When tetragonal Ni4BeSi in P4mm, tetragonal is calculated with r²SCAN, the bulk modulus is 219 GPa.

We ran r2SCAN+rVV10 on the (100) surface of tetragonal V7SbO20 in P4/n, tetragonal and found that its surface energy is 0.65 J/m².

We ran r²SCAN on SrFeCuAs2 in Cccm and found that its computed band gap is 0.00 eV.

When monoclinic Y3CP in C2/m, monoclinic is calculated with r²SCAN, the density is 4.37 g/cm³, the energy above competing phases is 61 meV/atom, the cohesive energy is 5.61 eV/atom and the states at Fermi level is 0.50 per eV per atom.

We ran r²SCAN on Sn5O9 in P2/m and found that its volume is 13.2 Å³ per atom.

When hexagonal ScHfCAs in P6_3mc, hexagonal is calculated with r2SCAN+rVV10, the density is 8.06 g/cm³, the energy above competing phases is 259 meV/atom, the cohesive energy is 6.53 eV/atom and the states at Fermi level is 0.34 per eV per atom.

When cubic Mg3Rh4Al in Im-3m, cubic is calculated with the RPA on formation and cohesion (on r2SCAN's orbitals), the formation energy by the RPA is -0.63 eV per atom and the cohesive energy by the RPA is 4.37 eV per atom.

When hexagonal Zn4H2SCl4 in P6_3mc, hexagonal is calculated with HSE06, the volume is 24.1 Å³ per atom.

We ran r²SCAN on rhombohedral SnGe2Si5 in R-3m, rhombohedral and found that its shear modulus is 56 GPa and its Young's modulus is 137 GPa.

Experimentally, SiC (phase not stated) has a formation enthalpy of -65.3 kJ/mol (298 K, marked uncertain). When SiC in Pbam is calculated with HSE06, the formation energy is -0.22 eV per atom.

When cubic MgZr3N in Pm-3m, cubic is calculated with r²SCAN, the bulk modulus is 133 GPa.

We ran r²SCAN on orthorhombic Al3Te5 in Pmma, orthorhombic and found that its shear modulus is 16 GPa and its Young's modulus is 40 GPa.

When rhombohedral SrCaO2 in R-3m, rhombohedral is calculated with HSE06, the computed least direct gap is 5.19 eV.

We ran r²SCAN on rhombohedral Sc4S3 in R-3m, rhombohedral and found that its shear modulus is 50 GPa and its Young's modulus is 128 GPa.

In the lab, Sc2Se3 (Fddd) shows a band gap of 2.13 eV. When rhombohedral scandium(III) selenide (Sc2Se3) in R-3c, rhombohedral is calculated with HSE06, the computed least direct gap is 2.14 eV.

We ran r²SCAN on hexagonal ScV3B8 in P6/mmm, hexagonal and found that its phonon-limited resistivity at 300 K along the best direction in r2SCAN is 10.66 μΩ cm, its ratio of the highest to the lowest resistivity by direction in r2SCAN is 1.61, its phonon-limited resistivity at 77 K by Ziman's formula is 0.47 μΩ cm, its rise of the phonon-limited resistivity with temperature at 300 K in r2SCAN is 0.501 % per K, its Drude lifetime of the electrons at 300 K in r2SCAN is 21.3 fs and its plasma energy in r2SCAN is 4.34 eV.

When the (100) surface of monoclinic AgGaOS in P2_1/c, monoclinic is calculated with r²SCAN, the surface energy is 0.26 J/m².

When tetragonal Ta2ReAu3 in P4/mmm, tetragonal is calculated with r²SCAN, the formation energy is -0.11 eV per atom.

When trigonal InZrSe3 in P-3m1, trigonal is calculated with r2SCAN+rVV10, the magnetic moment is 0.00 μB per atom.

In experiments on MnWO4 (P2/c), the volume is 11.53 Å³/atom (diffraction). We ran r2SCAN+U on monoclinic manganese(II) tungstate (MnWO4) in P2/c, monoclinic and found that its volume is 11.6 Å³ per atom.

We ran r²SCAN on monoclinic Sc6HfTa2C6N3 in C2/m, monoclinic and found that its computed band gap is 0.00 eV.

When tetragonal AgAlSi2As2P2 in P-4, tetragonal is calculated with r²SCAN, the formation energy is -0.24 eV per atom.

When orthorhombic Cs3AlBi2 in Pbca, orthorhombic is calculated with r2SCAN+rVV10, the magnetic moment is 0.00 μB per atom.

When monoclinic Bi4As4O11S in Pc, monoclinic is calculated with r2SCAN+D4 (remark: without LO-TO splitting), the highest zone-center phonon is 741 cm⁻¹.